First-principles data

## ordered Ga0.5In0.5BN2 [No. 156]
rev-vdW-DF2 results
density: 5.333 g/cm³
mean distance to the nearest neighbour: 1.784 Å
lattice constant a: 2.755 Å
lattice constant c: 12.42 Å
mean distance from the In site to its 4 nearest neighbours: 2.499 Å

## Ba2LaRuO6 [P-1], at 5 GPa
HSE06@PBE results
largest spin moment on one atom: 1.997 μB
experiment: Ba2LaRuO6 (P-1) at ambient pressure: ordered moment 1.96 μB (powder, for Ru, neutron diffraction)

## BiTaSe4 [No. 8], -1% (100) biaxial strain
optB88-vdW results
computed band gap: 0.00 eV

## HfWN2 [No. 8]
r2SCAN results
remark: doubtful: it includes the strain energy of another functional's geometry
energy relative to the C2/m order: 3.321 meV/atom

## MnAl3 [No. 221]
PET-OMat-S (machine-learned potential) results
volume: 14.5 Å³/atom

## NbNiSi4 [No. 22], at 6 GPa
PBE results
longest distance from Si to its first shell of neighbours: 2.690 Å
change in volume: -3.688 %

## BaPd2SbBi [No. 25], +2.4% (001) biaxial strain
PBE results
lattice constant a: 4.985 Å
lattice constant b: 4.995 Å
lattice constant c: 10.68 Å
density: 8.502 g/cm³
mean distance to the nearest neighbour: 2.934 Å
shortest distance from Pd to its first shell of neighbours: 2.714 Å

## Sn3SiO8 [R-3], +1% uniaxial strain along [11-20]
vdW-DF-cx results
volume: 10.5 Å³/atom